Simulation summary

Task: estimate the PBE result for a V_Li⁰ center in RhLi (space group P-6m2, hexagonal) (supercell of 36 atoms) (remark: doubtful).
Answer: density of electronic states g(E) within roughly 0.4 eV on either side of the Fermi level 0.716 states/eV per atom

Task: estimate the HSEsol result for a Ba2OS(11-20) slab (space group R-3m, rhombohedral) (6.2-Å-thick slab).
Answer: ionization potential 4.20 eV

Q: What does PBE give for CdO (space group F-43m) (remark: doubtful: it includes the strain energy of another functional's geometry)?
A: The ΔHf is -0.96 eV/atom.
Measurements on CdO (Fm-3m) find a formation enthalpy of -258.4 kJ/mol (298 K, Kubaschewski thermochemical tables).

Q: What does vdW-DF-cx give for the (010) surface of TiTa (space group Cmmm) (13.9 Å film)?
A: The density of electronic states g(E) within roughly 0.2 eV on either side of the Fermi level is 1.785 states/eV per atom.

Q: What does PBEsol give for spinel Cr2CdSe4 (space group Fd-3m, cubic)?
A: The ΔHf is -0.51 eV/atom.

Task: estimate the PBE result for a SnP(11-20) slab (space group P-3m1, trigonal) (8.3-Å-thick slab) (remark: doubtful: the gap is so narrow that the bands may be crossed or inverted).
Answer: computed smallest direct gap 0.068 eV

Task: estimate the HSE06@PBE result for W3MoSSe7 (space group P3m1).
Answer: computed max. energy gap near EF 1.165 eV and computed electronic gap between occupied and empty levels 1.165 eV

Task: estimate the rVV10 result for Nb4CN3 (space group Pm-3m, cubic).
Answer: density of electronic states g(E) within roughly 0.4 eV on either side of the Fermi level 0.520 states/eV per atom